Calculated properties

ordered Ge1.5Sn1.5N4 (R-3m), biaxial ε∥ = +2%, (11-20) plane by SevenNet-l3i5 (machine-learned potential) -> volume per atom 12.3 A^3/atom
MgY2O4 (I4/mmm) by DFT (PBEsol) -> volume per atom 11.8 A^3/atom
B2 AlNi (Pm-3m) by PET-OMAD-S (machine-learned potential) -> volume per atom 11.7 A^3/atom; vs measured: volume 11.96 Å³/atom (diffraction)
Pt3Pd4NiSi8 (Pm), [100] axis strained uniaxially by +3% by MACE-MPA-0 (machine-learned potential) -> volume per atom 14.8 A^3/atom